Computed values

At the PBEsol level, RuCo2PdSi8 (Pmmm) (under 4 GPa) shows a longest Si–X distance (X = first-shell neighbor) of 2.670 Å and a ΔV/V of -2.253 %.

Measurements on unstrained CdS (P63mc) find a volume of 25.12 Å³/atom (diffraction). According to Stillinger-Weber (force field), wurtzite cadmium monosulfide (biaxially strained by +2% in the (0001) plane) has a volume per atom of 25.6 A^3/atom.

According to r²SCAN+rVV10, W3MoTe8 (P-6m2) (+2.4% uniaxial strain along [11-20]) (remark: doubtful) has an average electron effective mass of 0.50 m₀.

According to PBE, CoNi2Cu (P4mm) has a density of states within about 0.2 eV of the Fermi energy of 1.100 states/eV per atom, an average Fermi velocity of 2.587 10⁵ m/s, a spin polarization near E_F of -65.87 % and a largest on-site spin moment of 1.704 Bohr magnetons.